First-principles data

[r2SCAN meta-GGA] ZrGa2Ge (space group I4/mmm, No. 139): a = 3.867 Å, cell length c = 9.273 Å, density = 7.264 g/cm³, average nearest-neighbour interatomic distance = 2.734 Å
[r2SCAN meta-GGA] Cs3TeO4F (space group P-43m, No. 215): a = 6.180 Å, density = 4.286 g/cm³, average nearest-neighbour interatomic distance = 2.379 Å, minimum first-shell coordination distance d_min of F = 3.090 Å, maximum first-shell F–neighbour separation r_max = 3.090 Å
[r2SCAN meta-GGA] Au2AgSn (space group P4/mmm, No. 123): a = 3.659 Å, cell length c = 5.779 Å, density = 13.32 g/cm³, average nearest-neighbour interatomic distance = 2.848 Å
[r2SCAN meta-GGA] Ge7Si (space group Cm, No. 8): a = 13.23 Å, unit-cell edge length b = 3.993 Å, cell length c = 6.903 Å, density = 4.964 g/cm³, average nearest-neighbour interatomic distance = 2.428 Å, β angle of the conventional unit cell = 100.1 deg
[r2SCAN meta-GGA] BaMg2O3 (space group Immm, No. 71): a = 3.594 Å, unit-cell edge length b = 4.164 Å, cell length c = 10.56 Å, density = 4.915 g/cm³, average nearest-neighbour interatomic distance = 2.149 Å, minimum first-shell coordination distance d_min of Ba = 2.751 Å
[r2SCAN meta-GGA] Cu2SnTe3 (space group Imm2, No. 44), under biaxial strain of -0.8% in the (001) plane: a = 4.327 Å, unit-cell edge length b = 12.88 Å, cell length c = 6.139 Å, density = 6.101 g/cm³, average nearest-neighbour interatomic distance = 2.604 Å, minimum first-shell coordination distance d_min of Te = 2.565 Å; vs measured: Cu2SnTe3 (Imm2): a = 4.274, b = 12.833 Å (powder XRD, on the paper's own axes); unstrained Cu2SnTe3 (cubic, F-43m): density 6.28 g/cm³ (calculated from X-ray cell)
[r2SCAN meta-GGA] L12 CrPd3 (remark: not the ground state): a = 3.891 Å, density = 10.46 g/cm³, average nearest-neighbour interatomic distance = 2.752 Å, minimum first-shell coordination distance d_min of Cr = 2.752 Å, maximum first-shell Cr–neighbour separation r_max = 2.752 Å
[r2SCAN meta-GGA] In2Ga2BAs5 (space group I-4m2, No. 119), uniaxially strained by +4.5% along [110]: a = 4.031 Å, cell length c = 28.79 Å, density = 5.367 g/cm³, average nearest-neighbour interatomic distance = 2.434 Å, minimum first-shell coordination distance d_min of In = 2.601 Å, maximum first-shell In–neighbour separation r_max = 2.610 Å
[HSE06 hybrid DFT] Mg2Pb3S3Se2 (space group R-3m, No. 166), under biaxial strain of +2% in the (10-10) plane: a = 4.022 Å, cell length c = 51.66 Å, density = 6.249 g/cm³, average nearest-neighbour interatomic distance = 2.799 Å, minimum first-shell coordination distance d_min of S = 2.664 Å, maximum first-shell S–neighbour separation r_max = 3.008 Å
[r2SCAN+rVV10] Ta2WSnSe8 (space group P3m1, No. 156): a = 3.482 Å, cell length c = 25.94 Å, density = 7.904 g/cm³, average nearest-neighbour interatomic distance = 2.612 Å
[r2SCAN meta-GGA] PdZn2 (space group P-3m1, No. 164): a = 2.826 Å, cell length c = 6.266 Å, density = 9.086 g/cm³, average nearest-neighbour interatomic distance = 2.619 Å
[r2SCAN meta-GGA] YFe2Ga2C (space group P4/mmm, No. 123), under biaxial strain of -3% in the (001) plane: a = 3.714 Å, cell length c = 5.630 Å, density = 7.530 g/cm³, average nearest-neighbour interatomic distance = 2.200 Å, minimum first-shell coordination distance d_min of C = 1.857 Å, maximum first-shell C–neighbour separation r_max = 1.857 Å
[HSE06 hybrid DFT] Li2ScTlS2Se2 (space group P1, No. 1), uniaxially strained by -2.25% along [010]: a = 5.925 Å, unit-cell edge length b = 5.749 Å, cell length c = 7.147 Å, density = 4.051 g/cm³, average nearest-neighbour interatomic distance = 2.488 Å, minimum first-shell coordination distance d_min of Tl = 2.554 Å
[r2SCAN meta-GGA] Cs2PbBrI3 (space group Immm, No. 71): a = 5.934 Å, unit-cell edge length b = 6.259 Å, cell length c = 19.47 Å, density = 4.287 g/cm³, average nearest-neighbour interatomic distance = 3.311 Å, minimum first-shell coordination distance d_min of Br = 2.967 Å
[HSE06 hybrid DFT] YSc2AlN4 (space group R-3m, No. 166): a = 3.180 Å, cell length c = 31.00 Å, density = 4.806 g/cm³, average nearest-neighbour interatomic distance = 2.222 Å, minimum first-shell coordination distance d_min of Al = 2.151 Å, maximum first-shell Al–neighbour separation r_max = 2.151 Å
[r2SCAN meta-GGA] BaCaIr2Ge6 (space group Amm2), at 9 GPa: a = 6.191 Å, unit-cell edge length b = 6.164 Å, cell length c = 9.874 Å, density = 8.793 g/cm³, average nearest-neighbour interatomic distance = 2.558 Å, minimum first-shell coordination distance d_min of Ca = 3.202 Å
[r2SCAN meta-GGA] Ca3MgPAsI2 (space group Pm): a = 7.400 Å, unit-cell edge length b = 4.271 Å, cell length c = 7.834 Å, density = 3.545 g/cm³, average nearest-neighbour interatomic distance = 2.879 Å, β angle of the conventional unit cell = 107.4 deg
[GGA-PBEsol] MgHfCuZn (space group Imm2, No. 44): a = 4.486 Å, unit-cell edge length b = 4.490 Å, cell length c = 6.378 Å, density = 8.575 g/cm³, average nearest-neighbour interatomic distance = 2.752 Å, mean nearest-neighbour (NN) distance of zinc for a coordination number of 8 = 2.753 Å
[r2SCAN meta-GGA] TiMo3 (space group Immm, No. 71): a = 3.159 Å, unit-cell edge length b = 4.414 Å, cell length c = 8.957 Å, density = 8.927 g/cm³, average nearest-neighbour interatomic distance = 2.697 Å, minimum pair distance r_min around Mo sites = 2.691 Å
[r2SCAN meta-GGA] GaB3As3Sb (space group P3m1, No. 156): a = 3.601 Å, cell length c = 12.06 Å, density = 5.501 g/cm³, average nearest-neighbour interatomic distance = 2.155 Å
[r2SCAN meta-GGA] InGa2B2Sb5 (space group R3m): a = 4.138 Å, cell length c = 51.81 Å, density = 5.736 g/cm³, average nearest-neighbour interatomic distance = 2.456 Å
[r2SCAN+D3(BJ)] CuF3 (space group C2/m, No. 12), under biaxial strain of -1.6% in the (001) plane: a = 4.917 Å, unit-cell edge length b = 8.505 Å, cell length c = 4.779 Å, density = 4.258 g/cm³, average nearest-neighbour interatomic distance = 1.888 Å, minimum first-shell coordination distance d_min of Cu = 1.887 Å
[r2SCAN meta-GGA] SnGeSi6 (space group P-42m, No. 111), under biaxial strain of -2.4% in the (001) plane: a = 5.470 Å, cell length c = 5.711 Å, density = 3.497 g/cm³, average nearest-neighbour interatomic distance = 2.381 Å, minimum first-shell coordination distance d_min of Ge = 2.399 Å, maximum first-shell Ge–neighbour separation r_max = 2.399 Å
[HSE06 hybrid DFT] BaHfAs2O8 (space group P-3, No. 147): a = 5.371 Å, density = 5.151 g/cm³, average nearest-neighbour interatomic distance = 1.819 Å